Calculated properties

According to DFT-r2SCAN, BaAg2SnS4 (space group I222) (-0.5% biaxial strain in the (001) plane) has an a of 6.814 Å, a length of lattice vector b of 7.197 Å, a lattice constant c of 8.236 Å, a theoretical density of 4.934 g/cm³, an avg. NN distance r_NN of 2.530 Å and a d_min(S–first shell) of 2.403 Å. In experiments on BaAg2SnS4 (I222), a = 6.854, b = 7.127, c = 8.117 Å (diffraction, on the paper's own axes). In experiments on unstrained BaAg2SnS4 (orthorhombic, I222), the density is 4.99 g/cm³ (single crystal, X-ray density).
According to DFT-PBE, LiAg₂Al intermetallic (space group #225) has a K_0 of 74 GPa.
At the DFT-PBEsol level, iridium indium aluminum boride (Ir₄InAlB₄) (space group #12) shows an average In-site bond length (8 nearest neighbors) of 2.779 Å.
At the DFT-PBE level, CsAgO (space group I4/mmm) (+2% biaxial strain in the (001) plane, other dimensions held) shows an avg. NN distance r_NN of 2.424 Å, a d_min(O–first shell) of 2.079 Å and a first-shell O bond distance (max.) of 2.079 Å.
At the GW (G₀W₀@LDA) level, SnSiO₄ (space group #65) (+1% biaxial strain parallel to (010)) shows a computed E_g (direct) of 3.960 eV.
At the DFT-PBEsol level, strontium titanium niobium oxide (Sr₂TiNbO₆) (space group #123) (+1.2% biaxial strain parallel to (110)) shows a volume of 12.6 Å³/atom.
According to DFT-PBEsol, MnFe2 (space group C2/m) (-1.6% biaxial strain in the (010) plane) has a volume of 10.2 Å³/atom.
At the DFT-PBE level, ZrSi₇C₈ (space group #156) (remark: doubtful: it includes the strain energy of another functional's geometry) shows a formation energy from the elements of -0.17 eV/atom.
At the PET-MAD-S 1.6 (machine-learned potential) level, H₂HfWO₆ (space group #148) shows a lowest zone-center optical phonon frequency (negative if imaginary) of -1502 cm^-1.
At the DFT-PBEsol level, LiBO₂ (space group #14) (under biaxial strain of -1.5% in the (001) plane, other dimensions fixed) shows a ΔE vs. the undeformed cell of 4.488 meV per atom and an average in-plane stress (tensile positive) of -4.587 GPa.
According to SevenNet-0 (machine-learned potential), CdAl₂Se₂Te₂ (space group #5) (-3% biaxial strain parallel to (001)) has a volume of 28.8 Å³/atom.
At the DFT-PBE level, ScCr₄Mn intermetallic (space group #164) shows a computed gap between occupied and unoccupied bands at the sampled k-points (may overestimate the band gap, reported as 0 below 0.1 eV) of 0.00 eV.
According to DFT-HSE06, SnSiGeAs4 (space group P2) (-1.5% biaxial strain in the (001) plane) has a computed band gap of 0.27 eV.
According to PW91, 4Hc-TaSe₂ has a computed band gap of 0.00 eV. Measurements on TaSe2 (2H, P63/mmc) find a band gap of 0 eV (a metal, no gap).
According to rSCAN, Ga₈P₇As (space group #8) (remark: doubtful: it includes the strain energy of another functional's geometry) has a formation energy from the elements of -0.35 eV/atom.
At the PW91 level, MoSiC₂ (space group #186) shows a volume of 11.8 Å³/atom.